Simulation summary

We ran HSE06 on tetragonal TaWSi₄ in P4/nmm and found that its calculated Eg is 0.0 eV.
In the lab, SrCu2SiS4 (P3121) at ambient pressure shows a band gap of 3.04 eV (powder, 295 K, diffuse reflectance). When tetragonal SrCu₂SiS₄ in P-42c (at 4.5 GPa) is calculated with mBEEF, the calculated Eg is 1.4 eV.
We ran r2SCAN on IrPTe in P21/c and found that its calculated Eg is 0.8 eV.
We ran HSE06 on rhombohedral Sc₃Ag₃VTe₈ in R-3m and found that its calculated Eg is 0.0 eV.
Measurements on unstrained Zn3V2O8 (Cmce) find a band gap of 2.96 eV (powder, UV-vis absorption edge with integrating sphere). We ran HSE06 on rhombohedral Zn₃V₂O₈ in R-3m (under biaxial strain of -1% in the (0001) plane) and found that its calculated Eg is 4.5 eV.
We ran HSE06 on tetragonal Ti₈Fe₆IrPt in I4/mmm (under biaxial strain of -2% in the (110) plane) and found that its calculated Eg is 0.0 eV.
When tetragonal Ag₂CuAl₂ in I4/mmm (using the Ag₂CuIn₂ cell parameters) is calculated with HSE06, the calculated Eg is 0.0 eV.
When C8H7SbTe2 in P21 (-1.5% biaxial strain in the (001) plane) is calculated with vdW-DF2, the calculated Eg is 0.6 eV.